First-principles data

| crystal | symmetry | system | theory | remark | result | observed |
|---|---|---|---|---|---|---|
| SmBiO2S | P3m1 | temperature: 300, carriers: holes, doping: 19 | r2SCAN's bands with HSE06's correction to the gap (with spin-orbit coupling) | 4f levels left out | calculated electronic band gap Eg with SOC included 2.68 eV | - |
| WSeS | P-6m2 | - | r2SCAN | - | electron effective mass for density of states calculations 1.58 m0; lightest principal electron mass 0.31 m0; splitting between the lowest and next conduction bands at the conduction band minimum 1.04 eV; density of states effective mass of holes mdh 0.80 m0; effective hole mass mh* along the direction of smallest mass 0.67 m0; maximum eigenvalue of the hole effective-mass tensor 1.00 m0 | - |
| L12 Sn₃La | Pm3̄m | - | r2SCAN | - | formation energy from the elements -0.56 eV atom⁻¹ | formation enthalpy -242.8 kJ/mol (powder, direct calorimetry) |
| Ca₂CuZn₂P₃ (calcium copper zinc phosphide) | P6₃/mmc | - | r2SCAN | - | ρ_calc 4.07 g cm⁻³; energy above the lowest-energy combination of other phases -1 meV/atom; cohesive energy Ec 3.55 eV atom⁻¹ | - |
| LiGdReH₆ (lithium gadolinium rhenium hydride) | R3m | - | r2SCAN | - | calculated direct band gap 0.75 eV | - |
| KAuTe₂ (potassium gold telluride) | P4/mbm | - | r2SCAN+rVV10 | - | splitting between the top two valence bands at the VBM 0.18 eV; minimum interband spacing to the next-higher band over near-edge electron states 0.00 eV; minimum VB1–VB2 splitting over states near the VBM 0.12 eV; averaged effective mass of the heavier carrier type (electron or hole) 1.10 m0; contrast between the preferred directions of electrons and holes 100.0 | - |
| Zr₂PdSb₃ (zirconium palladium antimonide) | P4̄m2 | - | r2SCAN | - | intraband plasma energy at the r2SCAN level 3.82 eV; r2SCAN square-wire resistivity ρ (w = 8 nm, T = 300 K) 48.7 μΩ cm; phonon-limited resistivity at 77 K from the Ziman formula (r2SCAN) 7.62 μΩ cm; r2SCAN relative temperature coefficient of the electron-phonon resistivity, d(ln ρ)/dT, at 300 K 0.35 % per K; τ_Drude (300 K, r2SCAN) 8.3 fs; ρ_max/ρ_min over crystal directions in r2SCAN 7.86 | - |
| defect chalcopyrite CdIn2Te4 | I-4 | - | HSE06 with spin-orbit coupling | - | calculated energy band gap 1.36 eV | band gap 1.27 eV (optical absorption) |
| PdPt₃S₄ (palladium platinum sulfide) | Cmmm | - | r2SCAN | - | pressure coefficient of the highest zone-center phonon frequency 4.69 cm⁻¹ per GPa; Gruneisen parameter of the highest-frequency Gamma-point phonon 1.29; dω/dP of the highest Raman-active mode 4.69 cm⁻¹ per GPa; lowest Grüneisen coefficient of Brillouin-zone-centre vibrations with frequencies exceeding 50 cm⁻¹ -0.21; bulk modulus under hydrostatic pressure 127 GPa; maximum zone-center phonon frequency without the nonanalytic correction 462 cm⁻¹ | - |
| SnAs2S | Pm | - | r2SCAN+rVV10 | - | volume per atom 26.7 Å^3/atom | - |
| AcBO3 | P21/m | - | r2SCAN | - | shear elastic modulus 43 GPa; elastic modulus 113 GPa | - |
| K₂Sr₂PbO₅ (potassium strontium lead oxide) | C2/m | - | a learned potential, Reuss's bound at 300 K, on a structure that the potential relaxed and DFT didn't | - | Reuss bulk modulus at 300 K from a machine-learning interatomic potential 65.6 GPa | - |
| Hf₃C₂As | P6₃/mmc | wavelength: 633, thickness: 10 | PBEsol | - | b* value 8; CIELAB chroma 9; solar absorptivity of a planar surface 47 %; visible light transmittance of a film 10 nm thick 27 %; spectral width of the hyperbolic region 0.00 eV; reflectance difference between polarizations at 633 nm 7 points | - |
| KSbTe | P4/nmm | - | r2SCAN+rVV10 | - | formation energy from the elements -0.41 eV atom⁻¹ | - |
| CsZnTaTe₄ (cesium zinc tantalum telluride) | I4̄ | - | r2SCAN | - | formation energy from the elements -0.67 eV atom⁻¹ | - |
| GaBN₂ | I4̄2d | - | r2SCAN | - | me* 0.38 m0 | - |
| Pb₄Al₂O₇ (lead aluminum oxide) | P3̄m1 | - | r2SCAN | - | formation energy from the elements -1.98 eV atom⁻¹ | - |
| intermetallic ScMgRhPt | F4̄3m | - | phonons alone in r2SCAN, at 300 K | - | r2SCAN electron mean free path at 300 K 21.4 nm | - |
| macedonite (TiPbO₃) | - | - | r2SCAN+rVV10 | - | electron effective mass for density of states calculations 3.20 m0; lightest principal electron mass 0.61 m0; splitting between the lowest and next conduction bands at the conduction band minimum 1.12 eV; density of states effective mass of holes mdh 0.92 m0; effective hole mass mh* along the direction of smallest mass 0.42 m0; maximum eigenvalue of the hole effective-mass tensor 1.02 m0 | - |
| SrTiO₃ (strontium titanium oxide) | R3m | - | r2SCAN | - | ρ_calc 5.09 g cm⁻³; energy above the lowest-energy combination of other phases -47 meV/atom; cohesive energy Ec 6.45 eV atom⁻¹ | SrTiO3 (perovskite, Pm-3m): density 5.12 g/cm³ (from unit-cell volume) |
| Hg₂SCN | Cm | - | r2SCAN+D4 | - | ρ_calc 6.83 g cm⁻³; energy above the lowest-energy combination of other phases 343 meV/atom | - |
| Li₅Sr₄Mg₁₁P₄ (lithium strontium magnesium phosphide) | P4/nmm | - | r2SCAN | - | ρ_calc 2.43 g cm⁻³; energy above the lowest-energy combination of other phases 33 meV/atom; cohesive energy Ec 2.53 eV atom⁻¹; density of states at the Fermi energy 0.21 per eV per atom | - |
| TiBeSi (titanium beryllium silicide) | P6₃/mmc | - | PBEsol | - | resistivity anisotropy ρ_max/ρ_min 1.54; intrinsic (phonon-limited) resistivity along the easy transport direction at 300 K 9.82 μΩ cm; electrical resistivity of a square nanowire 8 nm wide at 300 K 26.3 μΩ cm; Drude relaxation time at 300 K 32.3 fs; DFT-PBEsol intraband plasma frequency 3.44 eV; phonon contribution to the electrical resistivity at 77 K (Ziman formula) 1.02 μΩ cm | - |
| intermetallic CaCu₂CdZn₂ | Cmmm | - | r2SCAN | - | formation energy from the elements -0.20 eV atom⁻¹ | - |